Computed values

Pb$_{5}$Bi$_{2}$O$_{2}$ (space group P4/mmm, #123) by PBEsol => formation energy -0.40 eV per atom
Ru$_{3}$Ni$_{5}$ (space group Cmmm, #65) by MACE-MPA-0 (machine-learned potential) => formation energy 0.15 eV per atom
Si$_{2}$H$_{8}$N$_{2}$ (space group P2$_{1}$/c, #14) by rVV10 => volume 10.2 Å³ per atom
Pd8Sn2Bi (space group C2/m), -0.8% uniaxial strain along [100] by r²SCAN => longest distance from Sn to its first shell of neighbours 2.769 Å, mean transverse strain 0.303 %
B2 TiAu (space group Pm-3m), at 7.5 GPa by r²SCAN+rVV10 (remark: doubtful) => net magnetic moment 0.55 μB per atom
PtPd$_{3}$Ge$_{4}$ (space group Pm, #6) by r²SCAN => volume 16.2 Å³ per atom
C$_{10}$H$_{12}$N$_{4}$O$_{5}$S (space group P1, #1) by rVV10 => volume 9.3 Å³ per atom [experimental value: volume = 9.57 Å³/atom (293 K, diffraction)]
Ru$_{3}$CoAgAl$_{4}$ (space group Fmm2, #42) by SOGGA11 => net magnetic moment 0.23 μB per atom
A15 Nb3Sn (space group Pm-3n) by PET-OMat-S (machine-learned potential) => volume 18.9 Å³ per atom [experimental value: volume = 18.64 Å³/atom (diffraction)]
CdI$_{3}$ (space group C2, #5), +2.4% biaxial (100) strain at constant perpendicular cell length by HSE06 => calculated smallest direct gap 2.896 eV, median energy of the optical transitions 6.322 eV
Pd2In3 (space group P-3m1), -1.2% biaxial strain in the (0001) plane by r²SCAN => strain normal to the (0001) plane 0.818 %
LaCuOSe (space group P4/nmm, #129) by DD-r²SCANH => calculated band gap 2.91 eV [experimental value: band gap = 2.8 eV (ZrCuSiAs type)]
TaTiVSnS8 (space group P2/m) by r²SCAN+D3(BJ) => volume 20.2 Å³ per atom
cotunnite-type CdF$_{2}$, +2% biaxial strain parallel to (010) by r²SCAN => mean electron effective mass 0.36 electron masses [experimental value: unstrained CdF2 (Fm-3m): electron mass = 0.4 m_e]
TaNbO$_{4}$ (space group Pmn2$_{1}$, #31), at 10 GPa by r²SCAN => lattice constant a 2.859 Å, lattice constant b 9.812 Å, lattice constant c 4.873 Å, density 8.207 g/cm³, mean distance to the nearest neighbour 1.974 Å, shortest distance from Ta to its first shell of neighbours 1.940 Å
Ga$_{8}$Pb (space group I4/mmm, #139) by LDA (remark: doubtful) => density of states within about 0.2 eV of the Fermi level 0.399 states/eV per atom